Calculations on wurtzite BeSe with r2SCAN (remark: without LO-TO splitting) yield a highest Γ-point phonon frequency of 560 cm^-1. In experiments on BeSe (F-43m), the highest zone-centre phonon is 501 cm⁻¹ (film, Raman scattering).

Calculations on Ba2IrZnO6 (Fm-3m, no. 225) ((001) in-plane biaxial strain of -1%) with r2SCAN (remark: not the ground state) yield a theoretical density of 7.930 g/cm^3, a mean nearest-neighbour (NN) spacing of 2.131 Å, a min. O–1NN distance of 1.935 Å, a longest O–neighbour distance in the first coordination sphere of 2.153 Å and an εzz (z normal to the (001) plane) of 1.187 %.

With TASK, we obtain for Pb2Ge2STe3 (R3m, no. 160) an orientationally averaged effective hole mass (harmonic average) of 0.678 m0.

With HSE06, we obtain for Mg2ZnCd3Se3Te3 (Cm, no. 8) a lowest optical phonon frequency at Γ (imaginary shown as negative) of 41.77 cm^-1.

With PBEsol, we obtain for RbBrCl2 (R-3m) a formation energy of -1.15 eV per atom. As measured, RbBrCl2 (phase not stated) has a formation enthalpy of -116.2 kcal/mol (298 K).

With HSE06, we obtain for La4Hf3ZrGe4 (C2/m, no. 12) a formation energy of -0.67 eV per atom.

With PBEsol, we obtain for NiCu3Ag2 (P-3m1, no. 164) a formation energy of 0.14 eV per atom.

With HSE12s, we obtain for ε-CoSi (uniaxial strain ∥ [110]: -2.4%) a theoretical band gap of 0.00 eV.

With r2SCAN, we obtain for CsIn2ClBr2 (I4/mmm) a formation energy of -1.27 eV per atom.

Calculations on SrLaNi4 (F-43m, no. 216) with HSE06 yield a DOS near EF (about ±0.2 eV) of 0.577 states/eV per atom.

Calculations on Na2MoO2Te2 (C2/c, no. 15) with HISS yield an electron effective mass of 2.48 m0.

With BEEF-vdW, we obtain for wurtzite GaN (P63mc, no. 186) a volume per atom of 11.9 Å³/atom. When GaN (P63mc) is measured, the volume is 11.52 Å³/atom (diffraction).

Calculations on RbKNaRhH6 (P3m1) with HSE06 yield a polycrystalline shear wave velocity of 1.927 km s⁻¹ and a Debye temperature derived from elastic moduli of 245.0 K.

With r2SCAN, we obtain for YInN2 (I-42d, no. 122) (lattice fixed to that of YGaN2) a mean nearest-neighbour (NN) spacing of 2.100 Å and a mean bond length between the In site and its 4 nearest neighbours of 2.074 Å.

Calculations on Zn6TiO8 (Fm-3m, no. 225) with PBEsol yield an elastic stiffness coefficient c44 of 67.39 GPa, a Poisson's ratio (Voigt–Reuss–Hill average) of 0.344, a longitudinal sound speed in the polycrystalline material of 6.204 km s⁻¹, a polycrystalline shear wave velocity of 3.024 km s⁻¹ and a Debye temperature derived from elastic moduli of 464.2 K.

Calculations on Hf2SnSb3 (P-4m2, no. 115) with MACE-MPA-0 (machine-learned potential) yield a volume per atom of 23.5 Å³/atom.

Calculations on Cd4SnSiO8 (F-43m, no. 216) with PBEsol (remark: without LO-TO splitting) yield a highest Γ-point phonon frequency of 742 cm^-1.

With PBEsol, we obtain for ordered Mg0.25Hg0.75S (P-43m, no. 215) an electron effective mass of 0.05 m0.

With PBEsol, we obtain for SrCu2GeS2Se2 (C2, no. 5) a formation energy of -0.74 eV per atom.

Calculations on MgScSn2 (P4/mmm) with MS-B86bl yield a formation energy of -0.45 eV per atom.

With HSE06, we obtain for Ba2IrZnN (P4/mmm, no. 123) (remark: without LO-TO splitting) a highest Γ-point phonon frequency of 794 cm^-1.

Calculations on In2Ga2AsP3 (R3m, no. 160) (at 1 GPa) with HSE06 yield a theoretical band gap of 0.77 eV.

With PBEsol, we obtain for NiPtAs4 (P21/c, no. 14) a DOS near EF (about ±0.4 eV) of 0.210 states/eV per atom, a frequency of the highest optical mode at Γ in the computed cell of 283.3 cm^-1 and an E_mix (ref. PtAs2 and NiAs2, both Pa-3) of 16.32 meV atom⁻¹.

With SCAN, we obtain for KTlHfF6 (P312, no. 149) a formation energy of -3.40 eV per atom.